Simulation summary

PBEsol predicts that Tl2ScRbI6 in R3 has a calculated largest energy gap near the Fermi level of 2.125 eV and a calculated occupied-unoccupied gap of 2.125 eV.
PBEsol predicts that Cs2SiS3 in C2/m has a calculated largest energy gap near the Fermi level of 2.890 eV and a calculated occupied-unoccupied gap of 2.890 eV.
HSE06 gives I_S (next to 1 Mo and 2 W) in MoWS2Se2 in Pmm2 (substituted fraction x = 1/8) a calculated largest energy gap near the Fermi level of 0.778 eV and a calculated occupied-unoccupied gap of 0.000 eV. In the lab, MoWS2Se2 (alloy, P63/mmc) shows an optical gap of 1.74 eV (nanostructure, UV-Vis absorbance).
HSE06 predicts that Se_P (site 1 of 6) in AlInP2 in Pm (substituted fraction x = 1/12) has a calculated largest energy gap near the Fermi level of 1.886 eV and a calculated occupied-unoccupied gap of 0.000 eV. Measurements on Al0.5In0.5P (alloy, F-43m) find a smallest direct gap of 2.69 eV (film, 5 K).
HISS predicts that Ni substituting for Cu (9-fold site) in KCu3Se2 in C2/m (1 in 18) has a calculated largest energy gap near the Fermi level of 1.427 eV, a calculated occupied-unoccupied gap of 1.427 eV, a net spin magnetic moment per cell of 1 Bohr magnetons and a largest single-site spin moment (m_max) of 0.919 Bohr magnetons.
HSE06 gives v_Mg⁰ in MgRa2Sb2 in Ibam (30-atom simulation cell) a calculated largest energy gap near the Fermi level of 1.349 eV and a calculated occupied-unoccupied gap of 0.000 eV.
HISS gives an isolated sheet of SnAs a calculated largest energy gap near the Fermi level of 2.038 eV and a calculated occupied-unoccupied gap of 2.038 eV.
mBJ gives Bi substituting for Sn in BaB2SnO6 in R-3 (1 in 4) a calculated largest energy gap near the Fermi level of 3.513 eV and a calculated occupied-unoccupied gap of 0.702 eV.
r2SCAN+D3(BJ) gives Ge_Al in H6AlO4I in C2/c (substituted fraction x = 1/4) (remark: doubtful) a calculated largest energy gap near the Fermi level of 1.972 eV.
HSE06 predicts that a rubidium-for-potassium substitution (9-fold site) in trigonal KInBr3 in #147 (on 1 of 8 sublattice sites) has a calculated largest energy gap near the Fermi level of 3.408 eV and a calculated occupied-unoccupied gap of 3.408 eV.
HSE06+D3(BJ) predicts that v_Se⁰ (site 6 of 7) in Sn2Ge2SSe7 in P3m1 (36-atom simulation cell) has a calculated largest energy gap near the Fermi level of 0.384 eV and a calculated occupied-unoccupied gap of 0.384 eV.
PBEsol+D3(BJ) predicts that S substituting for P (site 3 of 8) in In2GaAlP4 in Pm (1 in 16) has a calculated largest energy gap near the Fermi level of 0.786 eV and a calculated occupied-unoccupied gap of 0.000 eV. As measured, undoped Al0.25Ga0.25In0.5P (alloy, F-43m) has a band gap of 2.25 eV (disordered alloy, at direct-indirect crossover composition).
WC predicts that ZnAlAsSe in R3m has a calculated largest energy gap near the Fermi level of 1.305 eV and a calculated occupied-unoccupied gap of 1.305 eV.
GW (G0W0 from HSE06) predicts that Pb2YSbO6 in C2/m has a calculated largest energy gap near the Fermi level of 3.546 eV and a calculated occupied-unoccupied gap of 3.546 eV.
HSE06 predicts that SnCrRbSe4 in Pm has a calculated largest energy gap near the Fermi level of 0.685 eV, a calculated occupied-unoccupied gap of 0.685 eV and a largest single-site spin moment (m_max) of 3.158 Bohr magnetons.
HSE06 gives Nb_Ti in GaPt2Ti2Sb in I-42d (substituted fraction x = 1/8) a calculated largest energy gap near the Fermi level of 1.324 eV and a calculated occupied-unoccupied gap of 0.000 eV.
HSE06+D3(BJ) gives P2S5 in C2/c a calculated largest energy gap near the Fermi level of 2.538 eV and a calculated occupied-unoccupied gap of 2.538 eV.
r2SCAN+D3(BJ)-ATM gives v_Ag⁰ (4-fold site) in InAg5F8 in I-4 (28-atom simulation cell) a calculated largest energy gap near the Fermi level of 0.730 eV and a calculated occupied-unoccupied gap of 0.176 eV.
HSE06 predicts that Mo substituting for Zn in chalcopyrite ZnSiP2 in I-42d (1 in 8) has a calculated largest energy gap near the Fermi level of 1.060 eV and a calculated occupied-unoccupied gap of 1.060 eV. In the lab, ZnSiP2 (chalcopyrite, I-42d) shows a band gap of 2.1 eV (earlier experiments on single crystals).
DD-r2SCANH predicts that a neutral C vacancy in Cs2CO3 in P21/c (24-atom cell) has a calculated largest energy gap near the Fermi level of 5.872 eV and a calculated occupied-unoccupied gap of 5.872 eV.
LDA gives S_Te⁰ in CdMgSTe in Pmm2 (32-atom simulation cell) a calculated largest energy gap near the Fermi level of 0.952 eV and a calculated occupied-unoccupied gap of 0.952 eV.
HSE06 predicts that Cs_Rb⁰ in InRbCs2I4 in P2/m (32-atom simulation cell) has a calculated largest energy gap near the Fermi level of 3.662 eV and a calculated occupied-unoccupied gap of 3.662 eV.
r²SCAN gives In2Al3PAs4 in P1 a calculated largest energy gap near the Fermi level of 1.585 eV and a calculated occupied-unoccupied gap of 1.585 eV.
r2SCAN50 predicts that Sn_Al in AlLiCs2Cl6 in P-3m1 (with 25% tin) (remark: doubtful) has a calculated largest energy gap near the Fermi level of 3.529 eV.